DFT results

[PBEsol] Mn₆GaSn (space group P-6m2), uniaxial strain ε = -0.8% along [0001]: net magnetic moment = 1.00 μB per atom
[PET-OMAD-S (machine-learned potential)] Hg₄SSeTe₂ (space group R3m) (remark: without LO-TO splitting): highest zone-center phonon frequency = 236 cm⁻¹
[PW91] Ge5Si7 (space group P3m1) (remark: doubtful: it includes the strain energy of another functional's geometry): formation energy = 0.05 eV per atom
[PBE] Mg₃ZnO₄ (space group P3m1): computed smallest direct gap = 2.122 eV
[PBE] RuCoNiSi₆ (space group P3m1), biaxially strained by -1.5% in the (0001) plane: strain normal to the (0001) plane = 1.832 %
[B3LYP] SrTiO₃ (space group P4/mbm): computed band gap = 3.63 eV [experiment: SrTiO3 (perovskite, Pm-3m): band gap = 3.25 eV (ellipsometry)]
[WC] ζ′-Ag₂Ga (remark: doubtful): density of states within about 0.2 eV of the Fermi level = 0.293 states/eV per atom
[LAK] Ge₂ZrSnO₆ (space group R3m): volume = 14.3 Å³ per atom
[PBE] SnWSe₄ (space group P-3m1) (remark: doubtful: the average over energy may be far from the value at the Fermi level itself, and can even change the other way): density of states within about 0.2 eV of the Fermi level = 0.276 states/eV per atom
[PBEsol] PbPSe₃, two-dimensional structure, in the PbPTe₃ lattice: ionization potential = 5.72 eV
[rev-vdW-DF2] ZnSnO₂ (space group P4mm): elastic constant C11 = 92.05 GPa, elastic constant C12 = 84.84 GPa, elastic constant C13 = 7.89 GPa, elastic constant C33 = 17.26 GPa, elastic constant C44 = -4.75 GPa
[r2SCAN+rVV10] Mg₃SSeTe (space group P3m1), uniaxial strain ε = -0.5% along [11-20]: hole mass (harmonic mean over directions) = 0.512 m_e